Calculated properties

[PET-MAD-S 1.6+D3(BJ) (machine-learned potential)] ordered In₀.₅Al₀.₅Sb (No. 115), +2.4% axial strain in the [001] direction: lowest optical phonon at the zone centre (negative if imaginary) = 46.86 cm⁻¹
[GGA-PBEsol] NaTiS2 (R-3m) (remark: without LO-TO splitting): highest zone-center phonon frequency = 397 cm-1
[GGA-PBEsol] NiAl2 (C2/m), -0.75% biaxial strain in the (001) plane: density of states within about 0.2 eV of the Fermi level = 0.336 states/eV per atom, energy relative to the unstrained cell = 1.103 meV/atom, mean in-plane stress, positive in tension = -1.748 GPa
[PBE+D3(BJ)] HfPtSe₄ (No. 10), (100) plane strained biaxially by +2.4%, remaining dimensions unchanged: energy relative to the unstrained cell = 10.29 meV/atom, mean in-plane stress, positive in tension = 2.989 GPa
[WC] In₂Ga₃PSb₄ (No. 160), -2% (10-10) biaxial strain: energy relative to the unstrained cell = 7.165 meV/atom, mean in-plane stress, positive in tension = -1.969 GPa
[GGA-PBE] Mn₂CoAgSb₂ (No. 160), under uniaxial strain of -3% in the [11-20] direction, other dimensions fixed: mean distance to the nearest neighbour = 2.513 Å, shortest distance from Ag to its first shell of neighbours = 2.674 Å, longest distance from Ag to its first shell of neighbours = 2.845 Å
[GGA-PBEsol] CaFe₂PAs (No. 107), -1% axial strain in the [100] direction: lattice constant c = 10.03 Å, density = 5.752 g/cm³, mean distance to the nearest neighbour = 2.372 Å, shortest distance from P to its first shell of neighbours = 2.172 Å, longest distance from P to its first shell of neighbours = 2.183 Å, mean transverse strain = 0.317 %
[r2SCAN meta-GGA] B2 AuZn, -3.6% (001) biaxial strain (remark: doubtful): energy relative to the unstrained cell = 6.489 meV/atom
[r2SCAN meta-GGA] vanadium(IV) sulfide, 2D form: density of states within about 0.2 eV of the Fermi level = 0.740 states/eV per atom
[HSE06@PBE] ordered Ga₁.₅Al₀.₅O₃ (No. 8), +3.6% axial strain in the [100] direction: calculated smallest direct gap = 4.369 eV; vs expt.: Ga1.5Al0.5O3 (alloy, monoclinic beta, C2/m): band gap = 5.15 eV (film, XPS energy loss onset)
[r2SCAN meta-GGA] Co2Ni3Cu2 (Cm) (remark: doubtful: it includes the strain energy of another functional's geometry): formation energy = 0.1 eV/atom
[DFT-LDA] TaWMoP₃ (No. 8), -1% (100) biaxial strain: density of states within about 0.2 eV of the Fermi level = 0.491 states/eV per atom
[revPBE] Ba₃HfTi₂O₉ (No. 65): calculated band gap = 2.1 eV
[GGA-PBEsol] ordered Sn₀.₂Si₀.₈C (No. 156), +2% axial strain in the [1-100] direction: mean transverse strain = -0.309 %
[MACE-MPA-0 (machine-learned potential)] ordered Zn₀.₅Hg₀.₅S (No. 156): formation energy = -0.4 eV/atom
[GGA-PBE] CdZnSn2O6 (R3), R3 order with 54% unlike pairs (remark: doubtful: it includes the strain energy of another functional's geometry): formation energy = -1.3 eV/atom